How well do first-principles methods describe Lu(OH)2Cl (P21/m)?

### Volume
| source | value | notes |
|---|---|---|
| DFT-PBEsol | 11.16 Å³/atom | calculated |
| PET-MAD-S 1.6 (machine-learned potential) | 11.36 Å³/atom | calculated |
| MACE-MPA-0 (machine-learned potential) | 11.39 Å³/atom | calculated |
| DFT (r2SCAN) | 11.49 Å³/atom | calculated |
| DFT (LDA) | 10.67 Å³/atom | calculated |
| rev-vdW-DF2 | 11.46 Å³/atom | calculated |
| DFT-PBE | 11.94 Å³/atom | calculated |
| hybrid DFT (HSE06) | 11.73 Å³/atom | calculated |
| r²SCAN+D4 | 11.34 Å³/atom | calculated |
| r²SCAN+rVV10 | 11.24 Å³/atom | calculated |
| measured | 11.46 Å³/atom | 140 K, diffraction |